First-principles data

formula; symmetry; case; functional; calculated E_g [eV]; experiment
Pb2GeSi; C222; on the lattice of Sn2GeSi; r²SCAN; 0.00; -
SnGe2Si3N8; C2; +1% biaxial strain in the (001) plane; HSE06@PBE; 3.70; -
trigonal MoSSeTe2W; P3m1; -; r²SCAN; 0.60; -
ScInAlN3; C2/m; -; GGA-PBE; 2.27; -
cubic BiLi2; Fd-3m; lattice parameters set to Au2Bi values; TPSS; 0.00; -
2H-AgInO2; -; -1% isotropic strain within the (0001) plane; HSE06@PBE; 1.42; unstrained AgInO2 (3-layer polytype, R-3m): band gap = 2.05 eV (powder, diffuse reflectance)
rhombohedral Cd2SeTe; R3m; -; HSE06@PBE; 0.91; -
KTlTe; Pnma; -; HSE; 1.34; -